compound, space group, system, functional, remark, volume [Å³ per atom], experiment
orthorhombic ordered Ge0.8Sn0.2S0.6Se0.4, "Imm2, no. 44", -, DFT-PBEsol, -, 21.4, -
monoclinic CaRb2Te4Th, "P2/m, no. 10", -, DFT-r2SCAN, -, 39.7, -
hexagonal Al3PtTa2, "P63/mmc, no. 194", -, DFT-r2SCAN, -, 15.4, -
Rb2K2BeAs2, R-3m, -, DFT-r2SCAN, -, 36.6, -
monoclinic C4CaN4PbS4, "C2, no. 5", -, DFT-PBEsol, -, 17.5, -
rhombohedral Cd5MgSSe5, "R3, no. 146", -, DFT-HSE06, -, 27.9, -
tetragonal Re3Si4, "I4/mmm, no. 139", pressure: 16 GPa, PET-MAD-S 1.6 (machine-learned potential), -, 12.3, -
tetragonal CHf2N, "P4/nmm, no. 129", -, SevenNet-0 (machine-learned potential), -, 12.1, -
coloradoite (HgTe), -, -2.4% equibiaxial strain in (001), LAK, -, 37.3, unstrained HgTe (F-43m): volume 34.01 Å³/atom (diffraction)
CaNb2O6, C2/m, -, MACE-MPA-0 (machine-learned potential), -, 14.4, CaNb2O6 (Pbcn): volume 12.41 Å³/atom (diffraction)
SbInSe3, R3c, -, vdW-DF, -, 31.1, -
tetragonal Mg2YZn3, "P4/mmm, no. 123", -, DFT-PBEsol, -, 18.6, -
hexagonal Cu4Ga2Ti3, "P-62m, no. 189", -, r2SCAN+SOC, -, 14.1, -
SrN2, C2/c, -, HSEsol, -, 14.7, -
tetragonal CsHgNaO2, "I4mm, no. 107", -, AM05, -, 23.5, -
rhombohedral Ba2Pt, "R-3m, no. 166", -, DFT-r2SCAN, -, 46.0, -
GaAl3N3P, Amm2, at 6 GPa, vdW-DF3-opt2, -, 12.5, -
monoclinic ordered In0.6Ga0.2Al0.2N, "Cm, no. 8", -, DFT-r2SCAN, -, 13.5, -
rock-salt GaN, "Fm-3m, no. 225", +3% equibiaxial strain in (110), PET-OMat-S (machine-learned potential), -, 10.3, unstrained GaN (P63mc): volume 11.52 Å³/atom (diffraction)
tetragonal BCu2InS4, "I-4, no. 82", -, r2SCAN-L, -, 17.6, -
tetragonal Al8NiTi2, "P4/mmm, no. 123", -, HSEsol, -, 15.0, -
monoclinic AuS, "C2/m, no. 12", -1.5% equibiaxial strain in (100), DFT (LDA), doubtful: it relaxed to a cell whose proportions differ from the given one's by over 8%, 19.0, -
hexagonal ordered Cs0.5Rb0.5LaO2, "P-6m2, no. 187", -, DFT-r2SCAN, -, 20.5, -
InAl3As4, P-43m, -0.8% uniaxial strain along [001], DFT-r2SCAN, -, 24.1, -
trigonal Au2Ge2ScY, "P3m1, no. 156", +0.8% equibiaxial strain in (0001), DFT-r2SCAN, -, 19.9, -
hexagonal Cu3Sn, "P63/mmc, no. 194", +3% equibiaxial strain in (11-20), DFT-PBEsol, -, 14.2, "unstrained Cu3Sn (Cmcm): volume 14.29 Å³/atom (293 K, diffraction)"
rhombohedral BrH3S, "R3m, no. 160", +1.5% [1-100] uniaxial strain, BEEF-vdW, doubtful: it relaxed to a cell whose proportions differ from the given one's by over 8%, 18.0, -
tetragonal BIr, "P4/nmm, no. 129", -, BEEF-vdW, -, 10.9, -
trigonal Sn2Te6Ti, "P-31m, no. 162", -, HSE06+D3(BJ), -, 28.5, -
trigonal Al9Ti2Y, "P-3m1, no. 164", -, DFT (LDA), -, 16.0, -
Y2Sc2AlN5, R-3m, -, r2SCAN+rVV10, -, 12.0, -
cubic Rh3Sb, "Pm-3m, no. 221", +1.2% equibiaxial strain in (001), OFR2, -, 15.1, -